{"compound": "BeGaIr3Y", "space_group": "No. 187", "method": "a learned potential, which relaxed it where DFT didn't", "volume, as a learned potential alone relaxes it [Å³ per atom]": 15.73, "formation energy, as a learned potential alone relaxes it [eV per atom]": -0.642, "energy above rivals, as a learned potential alone relaxes it [meV per atom]": 83}
{"compound": "BaF4Zn", "space_group": "No. 88", "method": "r2SCAN", "computed least direct gap [eV]": 5.89}
{"compound": "Ga2Li", "space_group": "No. 74", "method": "r2SCAN", "volume [Å³/atom]": 17.1}
{"compound": "RbLiPb2Te3", "space_group": "P-6m2", "method": "r2SCAN+rVV10", "remark": "without LO-TO splitting", "top optical phonon [cm-1]": 355}
{"compound": "BiO6RbTi2", "space_group": "No. 160", "method": "r2SCAN", "electronic permittivity": 5.64, "lowest optical vibration at Γ [cm⁻¹]": 10, "highest vibration at Γ, with the longitudinal shift [cm⁻¹]": 836}
{"compound": "As4MgSi2Zn", "space_group": "No. 82", "method": "r2SCAN", "computed least direct gap [eV]": 1.49}
{"compound": "CaLi4Sn4Te7", "space_group": "No. 11", "method": "r2SCAN+rVV10", "remark": "without LO-TO splitting", "top optical phonon [cm-1]": 384}
{"compound": "LiNiSb", "space_group": "No. 166", "method": "r2SCAN, for the best-conducting or the mean polarisation", "energy of the lowest plasmon for the best-conducting or the mean polarisation [eV]": 15.10}
{"compound": "Cr2LiO8Tb", "space_group": "No. 118", "method": "r2SCAN", "remark": "4f moments left out", "net moment [μB/atom]": 0.00}
{"compound": "BCdKS3", "space_group": "No. 1", "method": "r2SCAN", "volume [Å³/atom]": 23.3}
{"compound": "B3Li3O8Si", "space_group": "No. 3", "method": "r2SCAN", "density [g/cm³]": 2.83, "energy above competing phases [meV/atom]": 32, "cohesive energy [eV/atom]": 6.01}
{"compound": "ZrNI", "space_group": "P21/c", "system": "temperature: 300", "method": "r2SCAN+rVV10", "share of the heat-carrying phonons' scattering that is by four-phonon collisions at 300 K by the Boltzmann equation in r2SCAN [%]": 9, "free path beyond which half of the heat is carried at 300 K by the Boltzmann equation in r2SCAN [nm]": 18.0}
{"compound": "H6Mg2Ru", "space_group": "No. 225", "method": "r2SCAN+rVV10", "net moment [μB/atom]": 0.00}
{"compound": "BaFrP", "space_group": "No. 166", "method": "r2SCAN+rVV10", "volume [Å³/atom]": 43.7}
{"compound": "K2ZnBr4", "space_group": "P21", "method": "r2SCAN+rVV10", "net moment [μB/atom]": 0.00}
{"compound": "AgAsNa2", "space_group": "No. 63", "method": "HSE06", "volume [Å³/atom]": 23.2, "experiment": "AgAsNa2 (C2221): volume 22.60 Å³/atom (diffraction)"}